First-principles data

When LiAuI4 (P21/c) (+1% biaxial strain in the (001) plane) is calculated with PBE+D3(BJ), the unit-cell edge length a is 7.127 Å, the unit-cell parameter b is 4.305 Å, the unit-cell parameter c is 14.22 Å, the density ρ is 6.100 g/cc, the average nearest-neighbour interatomic distance is 2.720 Å and the shortest center-to-vertex distance in the Au coordination polyhedron is 2.666 Å. When LiAuI4 (P21/c) is measured, a = 7.1, b = 4.339 Å (diffraction, on the paper's own axes).
We ran PBEsol on copper(I) bromide-V and found that its unit-cell edge length a is 6.775 Å, its density ρ is 6.128 g/cc, its average nearest-neighbour interatomic distance is 2.430 Å and its shortest Cu nearest-neighbor distance is 2.430 Å. In experiments on CuBr (γ, F-43m), the density is 5.132 g/cm³ (289 K, pycnometry).
We ran PBE on rhombohedral NbTaLiNaO₆ (R3, rhombohedral) and found that its unit-cell edge length a is 5.389 Å, its unit-cell parameter c is 13.94 Å, its density ρ is 5.682 g/cc, its average nearest-neighbour interatomic distance is 1.983 Å, its shortest center-to-vertex distance in the Li coordination polyhedron is 2.236 Å and its maximum first-shell bond length around lithium is 2.241 Å.
When tetragonal GaInCu₂S₄ (I4̄, tetragonal) is calculated with PBEsol, the unit-cell edge length a is 5.394 Å, the unit-cell parameter c is 10.82 Å, the density ρ is 4.640 g/cc and the average nearest-neighbour interatomic distance is 2.309 Å.